We ran rev-vdW-DF2 on PbZrNAs (P3m1) (P = 4 GPa) and found that its volume is 21.2 Å³ per atom. When Nb2Se5 (I4/mmm) (P = 1 GPa) is calculated with RPBE, the volume is 40.7 Å³ per atom. We ran PBE+D3(BJ) on GaS (P63/mmc) (started as wurtzite) and found that its volume is 21.4 Å³ per atom. In experiments on ZrB2 (P6/mmm), the volume is 10.18 Å³/atom (diffraction). We ran DFT-PBE on AlB2-type ZrB2 and found that its volume is 10.2 Å³ per atom. Experimentally, AuZn (Pm-3m) has a volume of 15.48 Å³/atom (diffraction). We ran DFT-r2SCAN on B2 AuZn and found that its volume is 15.7 Å³ per atom. We ran PET-OMat-S+D3(BJ) (machine-learned potential) on Al3P2As (Imm2) and found that its volume is 21.0 Å³ per atom. When Cs2FeCdSi6N6 (Fm-3m) is calculated with MACE-MPA-0 (machine-learned potential), the volume is 29.4 Å³ per atom. We ran DFT-PBEsol on Hf4TaC5 (R-3m) and found that its volume is 11.9 Å³ per atom. When TaNbO5 (P21/m) is calculated with PET-MAD-S 1.6 (machine-learned potential), the volume is 13.9 Å³ per atom. When HfPt3Si4 (Pm) (+2.4% uniaxial strain along [100]) is calculated with DFT-r2SCAN, the volume is 16.1 Å³ per atom. We ran SevenNet-0 (machine-learned potential) on HfTaNbN3 (Imm2) and found that its volume is 11.3 Å³ per atom. When ordered LiTa0.5Nb0.5O3 (R3) (under uniaxial strain of +2% in the [0001] direction) is calculated with PET-OMAD-S (machine-learned potential), the volume is 10.6 Å³ per atom. When FePd2Pt (Fmmm) (without spin polarization) is calculated with DFT-PBE, the volume is 14.2 Å³ per atom. We ran DFT-PBE on ordered Mg0.4Zn0.6O (R3m) (-0.8% (0001) biaxial strain) and found that its volume is 12.2 Å³ per atom. We ran PET-OMat-S (machine-learned potential) on GeSi2C2Sn (Imm2) and found that its volume is 15.4 Å³ per atom. When ordered Zr0.5Ti0.5O2 (P-4m2) (P = 8 GPa) is calculated with SevenNet-0 (machine-learned potential), the volume is 10.4 Å³ per atom. In the lab, GaN (P63mc) shows a volume of 11.52 Å³/atom (diffraction). When rock-salt GaN (Fm-3m) is calculated with GFN1-xTB (tight binding), the volume is 11.0 Å³ per atom. Experiment gives Mo (Im-3m) a volume of 15.59 Å³/atom (diffraction). When Mo is calculated with DFT-PBEsol, the volume is 15.3 Å³ per atom. We ran PW91 on ordered Sn0.25Si0.75 (P3m1) (+0.8% (0001) biaxial strain) and found that its volume is 24.7 Å³ per atom. When CuMgPI (Pmm2) (P = 1 GPa) is calculated with DFT-PBEsol, the volume is 24.5 Å³ per atom. When Hf2TiO6 (P-3m1) is calculated with DFT-PBEsol, the volume is 10.1 Å³ per atom. We ran SevenNet-l3i5 (machine-learned potential) on ZrTaW2N4 (P2/m) (P = 2.5 GPa) (remark: doubtful: it relaxed to a cell whose proportions differ from the given one's by over 8%) and found that its volume is 10.8 Å³ per atom. When Au2SrSnO4 (P-3m1) is calculated with DFT (LDA), the volume is 16.5 Å³ per atom. In the lab, unstrained HfN (Fm-3m) shows a volume of 11.53 Å³/atom (diffraction). When rock-salt HfN (Fm-3m) (-1% biaxial strain in the (001) plane) is calculated with PET-OMat-S (machine-learned potential), the volume is 11.5 Å³ per atom.